DFT results

| Crystal | Space group | Case | Functional | Volume per atom [Å³/atom] | experiment |
|---|---|---|---|---|---|
| silver copper sulfide (AgCuS) | Cmcm | - | r²SCAN+rVV10 | 18 | volume = 18.00 Å³/atom (diffraction) |
| PmPt6Bi | Fm-3m | - | r2SCAN | 18 | - |
| As2O3 | Pc | - | r²SCAN+D4 | 18 | As2O3 (P21/c): volume = 15.74 Å³/atom (diffraction) |
| S7 Sn1 Sr3 Te1 | P63 | - | r²SCANh | 28 | - |
| Cs2 Te3 Ti1 | C2/m | - | PBE | 49 | - |
| ReO3-type molybdenum(VI) oxide | Pm-3m | - | r²SCAN+U | 14 | MoO3 (Pnma): volume = 12.69 Å³/atom (diffraction) |
| Cd1 O6 Pb2 W1 | Fm-3m | - | r2SCAN | 14 | - |
| Ag2 Cl2 Cs1 I1 | P21/m | - | r²SCAN+rVV10 | 31 | - |
| Ge1 Mg1 Ni1 | Pnma | - | r2SCAN | 15 | volume = 15.25 Å³/atom (293 K, diffraction) |
| KPbNbTcO6 | F-43m | - | r²SCAN+rVV10 | 13 | - |
| cesium hexafluorobismuthate (CsBiF6) | Fm-3m | - | r²SCAN+rVV10 | 30 | CsBiF6 (R-3): volume = 18.78 Å³/atom (diffraction) |
| Ho1 I1 S1 | R-3m | - | PBE | 34 | - |
| K2 Pd3 S4 | Fmmm | - | r²SCAN+rVV10 | 23 | - |
| Ce1 Lu1 Np2 O6 | R3 | - | r2SCAN | 16 | - |
| BeSiN2 | P3m1 | - | r2SCAN | 8 | BeSiN2 (Pna21): volume = 8.36 Å³/atom (diffraction) |
| η-Hf3N2 | R-3m | - | r2SCAN | 14 | - |
| FeCl2 | Pnnm | - | r²SCAN+U+rVV10 | 21 | FeCl2 (R-3m): volume = 21.91 Å³/atom (diffraction) |
| Ba2HgWO6 | I4/m | - | HSEsol | 15 | - |
| Hf5 O13 Y2 | P-1 | - | PBE | 12 | - |
| BaInSe2Cl | Pmc21 | - | r²SCAN+rVV10 | 30 | - |
| Cr1 Ga1 Se3 | Pnma | - | PBE | 25 | volume = 23.41 Å³/atom (diffraction) |
| Cs1 Nb1 S3 | Cmc21 | - | r²SCAN+rVV10 | 28 | - |
| lithium ozonide (LiO3) | Cmc21 | - | r2SCAN | 11 | LiO3 (Imm2): volume = 9.78 Å³/atom (diffraction) |
| TaReCo2B2 | Pmn21 | no spin | r2SCAN | 10 | - |
| U2TaWN6 | C2/m | - | r2SCAN | 12 | - |
| BiMgTaO6 | P-421m | - | r2SCAN | 12 | - |
| 2H-LiTaS2 | - | - | r²SCAN+rVV10 | 15 | - |
| Mg3 Sb4 Y2 | P-3m1 | - | r2SCAN | 29 | - |
| Ge1 Ru2 Si1 Sr1 | Fdd2 | - | PBE | 20 | - |
| KNi2S2 | I4/mmm | - | r²SCAN+rVV10 | 18 | volume = 18.44 Å³/atom (diffraction) |
| dicopper trioxide (Cu2O3) | R-3c | - | PBE | 10 | - |
| dimanganese arsenide (Mn2As) | P4/nmm | - | r2SCAN | 16 | volume = 14.86 Å³/atom (diffraction) |